Simulation summary

Compound & Symmetry & Case & measured & Method & Remark & Result \\
\hline
ordered Cd0.5Zn0.5S & P3m1, no. 156 & Au dopant on a Cd site (site 1 of 2), x_Au = 25% & - & PBE+D3(BJ) & doubtful & total spin magnetic moment of the cell 0.131 μ_B; max. atomic spin moment ms 0.085 μ_B \\
Co2NiSi6(1 0 0) & Immm, no. 71 & slab thickness = 3.8 Å & - & DFT-PBEsol & - & electronic DOS in a window of about ±0.2 eV centered on the Fermi energy 0.517 states/eV per atom \\
ordered InSb0.25P0.75 & P-43m, no. 215 & - & - & DFT-PBEsol & doubtful & transverse sound velocity vt of the polycrystalline aggregate 1.964 km/s; θD^el 217.6 K \\
AlSc2InN4 & I4/mmm, no. 139 & Si dopant on a N site (next to 1 Al, 1 In and 4 Sc), on 1 of 16 sublattice sites & - & DFT-PBEsol & - & cell parameter a 4.516 Å; unit cell dimension c 8.969 Å; average distance from the dopant site to its 6 nearest neighbors 2.422 Å; change in cell volume per atom 5.171 % \\
WCo2 & Fd-3m & - & - & vdW-DF-cx & - & magnetic moment per atom 0.00 Bohr magnetons per atom \\
zirconium germanate (ZrGeO4) & I-4m2, no. 119 & - & - & DFT-PBE & - & E_f -2.42 eV per atom \\
Si4CGe3 & Amm2, no. 38 & - & - & DFT-PBE & - & electronic DOS in a window of about ±0.4 eV centered on the Fermi energy 0.138 states/eV per atom \\
HfZr2TiO8 & I-42m, no. 121 & neutral Hf-on-Zr antisite defect, supercell size: 24 atoms & - & DFT-PBEsol & - & mean radial shift ⟨Δr⟩ of the defect's first neighbours (negative if inward) -0.007 Å; max. displacement of host atoms 0.010 Å \\
ordered GaTe0.5Se0.5 & P-6m2, no. 187 & - & GaTe0.5Se0.5 (alloy, monoclinic, C2/m): band gap = 1.8 eV (nanostructure, photoluminescence) & HSE06@PBE & - & calculated widest DOS gap near the Fermi level EF 0.682 eV; calculated energy gap between occupied and unoccupied states 0.682 eV \\
BaS2 & C2/c & (010) surface, 4.8 Å film & - & DFT-PBE & - & ⟨dNN⟩ 2.433 Å; z_max − z_min of the slab's atomic positions 2.987 Å; shortest interatomic contact 2.115 Å \\
CsCl-type cobalt aluminide(1 1 0) & - & slab thickness = 7.9 Å & - & DFT (LDA) & - & electronic DOS in a window of about ±0.2 eV centered on the Fermi energy 0.652 states/eV per atom \\
TiMoSe4 & P-6m2, no. 187 & Sc dopant on a Mo site, on 1 of 4 sublattice sites & - & DFT (LDA) & doubtful: it includes the strain energy of another functional's geometry & energy of substitution -0.35 eV \\
Na3AsSe3 & P213, no. 198 & I dopant on a Se site, on 1 of 12 sublattice sites & - & DFT-PBEsol & - & total spin magnetic moment of the cell 1 μ_B; max. atomic spin moment ms 0.231 μ_B \\
WC-type niobium mononitride(11-20) & - & slab thickness = 14.8 Å & bulk NbN (δ, cubic, Fm-3m): band gap = 0 eV (a metal, no gap) & RPBE & - & calculated bandgap energy 0.00 eV \\
alpha-germanium monosulfide & - & nanosheet, 3L & - & rev-vdW-DF2 & - & ⟨dNN⟩ 2.446 Å; thickness between the outermost atoms 13.15 Å; mean layer spacing 5.265 Å \\
CoFe(0 0 1) & Imma, no. 74 & slab thickness = 7.9 Å & - & DFT-PBEsol & - & surface energy 2.63 J/m² \\
TaNbO5(1 0 0) & Pmn21, no. 31 & slab thickness = 9.5 Å & - & HSE06@PBE & - & ionization potential 7.28 eV \\
VTaC2(10-10) & R-3m, no. 166 & slab thickness = 5.2 Å & - & DFT (LDA) & - & workfunction 4.55 eV \\
cadmium(II) chloride (CdCl2) & R-3m, no. 166 & nanosheet, 3L & - & r2SCAN+D3(BJ) & - & electron affinity (EA) 4.08 eV \\
CoCu & P-6m2, no. 187 & - & - & DFT-PBEsol & - & incompressibility 203 GPa \\
SrSnPb2 & P4/mmm & - & - & SCAN & doubtful: it includes the strain energy of another functional's geometry & mixing enthalpy with respect to Pm-3m SrPb3 and Pm-3m SrSn3 7.733 meV/atom \\
PdPtTe2Se2 & P3m1 & neutral Se vacancy (next to 3 Pt), 24-atom cell & - & DFT-PBEsol & - & mean radial shift ⟨Δr⟩ of the defect's first neighbours (negative if inward) 0.068 Å; max. displacement of host atoms 0.158 Å \\
ζ-diiron nitride(0 0 1) & - & slab thickness = 7.1 Å & - & DFT-PBE & - & electronic DOS in a window of about ±0.2 eV centered on the Fermi energy 1.025 states/eV per atom; spin polarisation near the Fermi level -34.43 %; max. atomic spin moment ms 2.307 μ_B \\
thallous oxide (Tl2O) & R-3m, no. 166 & - & a = 3.516, c = 37.84 Å (diffraction), density = 10.36 g/cm³ (rhombohedral) & PBE+D3(BJ) & - & cell parameter a 3.575 Å; unit cell dimension c 37.49 Å; D_calc 10.20 g/cc; ⟨dNN⟩ 2.556 Å; mean layer spacing 6.249 Å \\